DFT results

Q: What does DFT (r2SCAN) give for PtCuO2 (Pmmm)?
A: The maximum local moment m_max is 0.41 μ_B, the net magnetization is 0.00 T, the abs((N_↑ − N_↓)/(N_↑ + N_↓)) at EF is 0.0 % and the ferromagnetic stabilization energy relative to the lowest competing magnetic order is -14 meV per magnetic atom.

Q: What does r2SCAN+rVV10 give for EuSrN (R3m) (remark: the magnetic order is undecided)?
A: The maximum local moment m_max is 6.57 μ_B, the net magnetization is 0.00 T, the abs((N_↑ − N_↓)/(N_↑ + N_↓)) at EF is 0.0 % and the ferromagnetic stabilization energy relative to the lowest competing magnetic order is -2 meV per magnetic atom.

Q: What does r2SCAN+rVV10 give for CrNiLa2O6 (P63/mmc)?
A: The maximum local moment m_max is 2.13 μ_B, the net magnetization is 0.38 T, the abs((N_↑ − N_↓)/(N_↑ + N_↓)) at EF is 100 % and the ferromagnetic stabilization energy relative to the lowest competing magnetic order is 33.7 meV per magnetic atom.

Task: estimate the DFT (r2SCAN) result for Mn2Sr2O5 (Pbam).
Answer: maximum local moment m_max 3.07 μ_B, net magnetization 0.00 T and ferromagnetic stabilization energy relative to the lowest competing magnetic order -80 meV per magnetic atom
Measurements on it find an ordered moment of 3.44 μB (for Mn, at 20 K, by neutron diffraction, on a powder).

Q: What does DFT (r2SCAN) give for Ga2FeGe (P42/mnm)?
A: The maximum local moment m_max is 1.11 μ_B, the net magnetization is 0.18 T, the abs((N_↑ − N_↓)/(N_↑ + N_↓)) at EF is 91 % and the ferromagnetic stabilization energy relative to the lowest competing magnetic order is 19 meV per magnetic atom.

Q: What does DFT (r2SCAN) give for Na4NiFe3O8 (C2/m)?
A: The maximum local moment m_max is 3.90 μ_B, the net magnetization is 0.42 T and the ferromagnetic stabilization energy relative to the lowest competing magnetic order is -19 meV per magnetic atom.

Q: What does r2SCAN+U give for MoNaF4 (P21/c)?
A: The maximum local moment m_max is 1.70 μ_B, the net magnetization is 0.00 T and the ferromagnetic stabilization energy relative to the lowest competing magnetic order is -3 meV per magnetic atom.

Task: estimate the r2SCAN+U result for AlMo(BO3)2 (R-3).
Answer: maximum local moment m_max 1.86 μ_B, net magnetization 0.00 T and ferromagnetic stabilization energy relative to the lowest competing magnetic order -7 meV per magnetic atom

Task: estimate the DFT (r2SCAN) result for Co3Mn2Sc (R3m).
Answer: maximum local moment m_max 3.84 μ_B, net magnetization 1.65 T, abs((N_↑ − N_↓)/(N_↑ + N_↓)) at EF 21 % and ferromagnetic stabilization energy relative to the lowest competing magnetic order 78 meV per magnetic atom

Q: What does DFT (PBE) give for CuCo6Fe4Zr (P4/mmm)?
A: The maximum local moment m_max is 2.84 μ_B, the net magnetization is 1.51 T, the abs((N_↑ − N_↓)/(N_↑ + N_↓)) at EF is 51 % and the ferromagnetic stabilization energy relative to the lowest competing magnetic order is 188 meV per magnetic atom.

Q: What does DFT (PBE) give for CuCrS2 (R3m)?
A: The maximum local moment m_max is 2.53 μ_B, the net magnetization is 0.00 T and the ferromagnetic stabilization energy relative to the lowest competing magnetic order is -25 meV per magnetic atom.
Experimentally, it has an ordered moment of 2.37 μB (for Cr, by neutron diffraction).

Q: What does DFT (r2SCAN) give for Ga2Cu3Gd (Cmmm)?
A: The maximum local moment m_max is 7.10 μ_B, the net magnetization is 0.00 T, the abs((N_↑ − N_↓)/(N_↑ + N_↓)) at EF is 0.0 % and the ferromagnetic stabilization energy relative to the lowest competing magnetic order is -15 meV per magnetic atom.

Q: What does DFT (r2SCAN) give for InNi2U2 (P4/mbm)?
A: The maximum local moment m_max is 2.07 μ_B, the net magnetization is 0.00 T, the abs((N_↑ − N_↓)/(N_↑ + N_↓)) at EF is 0.0 % and the ferromagnetic stabilization energy relative to the lowest competing magnetic order is -21 meV per magnetic atom.

Task: estimate the DFT (r2SCAN) result for Rh2CrO6 (P42/mnm).
Answer: maximum local moment m_max 1.76 μ_B, net magnetization 0.01 T, abs((N_↑ − N_↓)/(N_↑ + N_↓)) at EF 9 % and ferromagnetic stabilization energy relative to the lowest competing magnetic order 30 meV per magnetic atom

Task: estimate the r2SCAN+U result for iron antimonate (I41md).
Answer: maximum local moment m_max 4.00 μ_B, net magnetization 0.00 T and ferromagnetic stabilization energy relative to the lowest competing magnetic order -102.1 meV per magnetic atom

Q: What does DFT (PBEsol) give for TiMgTe2 (P-3m1)?
A: The maximum local moment m_max is 1.03 μ_B, the net magnetization is 0.00 T, the abs((N_↑ − N_↓)/(N_↑ + N_↓)) at EF is 0.0 % and the ferromagnetic stabilization energy relative to the lowest competing magnetic order is -44 meV per magnetic atom.